[AM05] Ni3Ag2CuSn2 (Pmm2, #25), +3% biaxial strain in the (001) plane: calculated bandgap = 0.00 eV
[WC] Ta4VN5 (P-6m2, #187), -0.8% biaxial strain in the (0001) plane: calculated bandgap = 0.00 eV
[r2SCAN0] Na2NiO2 (I4/mmm, #139): calculated bandgap = 5.28 eV
[DFT-LDA] CaCdO2 (Pmma), on the lattice of CaPbO2 (remark: doubtful): calculated bandgap = 0.00 eV [measured: unstrained Cd0.5Ca0.5O (alloy, Fm-3m): optical gap 2.83 eV]
[GW (G₀W₀@PBE)] 2H-lead diiodide (P-3m1, #164), -3.6% biaxial strain in the (0001) plane: calculated bandgap = 3.06 eV [measured: unstrained PbI2 (P-3m1): band gap 2.3 eV]
[PBE+SOC] ZrSnSe3Te, sheet: calculated bandgap = 0.00 eV
[PW91] Hg2MoO4 (mercury(I) molybdate) (I4/mmm, #139), on the lattice of Hg2CrO4: calculated bandgap = 0.00 eV
[SCAN] Rb2PdCl4 (P4/mmm): calculated bandgap = 1.92 eV
[PBE0@PBE] Ga3PAs2 (Cm, #8): calculated bandgap = 2.24 eV
[HSE06@PBE] wurtzite aluminium nitride (P6_3mc, #186), -0.5% uniaxial strain along [1-100]: calculated bandgap = 5.58 eV [measured: unstrained AlN (adamantine, P63mc): band gap 6.2 eV (300 K)]
[optB86b-vdW] CoPdBr4, nanosheet, on the lattice of CoNiBr4: calculated bandgap = 0.00 eV
[GW (G₀W₀@PBEsol)] Cu2AlGaO4 (P-3m1, #164), -3% biaxial strain in the (0001) plane: calculated bandgap = 2.38 eV [measured: unstrained CuAl0.5Ga0.5O2 (alloy, R-3m): band gap 2.84 eV (optical absorption)]
[GW (G₀W₀@PBE)] ordered GaSe0.5S0.5 (P-6m2, #187): calculated bandgap = 1.96 eV
[GGA-PBE] Nb3TiN4 (P-6m2), -1% biaxial strain in the (0001) plane: calculated bandgap = 0.00 eV
[GGA-PBEsol] La2AlNiO6 (P4/mmm, #123), -0.5% biaxial strain in the (001) plane: calculated bandgap = 0.00 eV
[PBE+rVV10L] Y6ScInN8 (P2/m, #10), +0.5% biaxial strain in the (001) plane: calculated bandgap = 0.48 eV
[PBE0@PBE] beta-disodium disulfide: calculated bandgap = 3.08 eV
[DFT-LDA] GeSSe (C2, #5), C2 order: calculated bandgap = 1.64 eV
[HSE] InGa2PAs2 (P3m1, #156), +2% uniaxial strain along [11-20] (remark: doubtful: the step to a band edge, which was taken from another method's bands, may not hold here): calculated bandgap = 0.32 eV
[rev-vdW-DF2] CdI2-type hafnium(IV) selenide, -3% biaxial strain in the (0001) plane: calculated bandgap = 0.00 eV [measured: unstrained HfSe2 (P-3m1): band gap 1.13 eV]
[PBE0@PBE] matlockite-type BaFCl: calculated bandgap = 7.66 eV
[GGA-PBEsol] K2ZnO2 (Immm, #71): calculated bandgap = 0.52 eV
[HSE] InBSb2 (Pmma, #51): calculated bandgap = 0.00 eV
[r2SCAN+SOC] cubic ReO3 (Pm-3m): calculated bandgap = 0.00 eV [measured: band gap 0 eV (a metal, no gap)]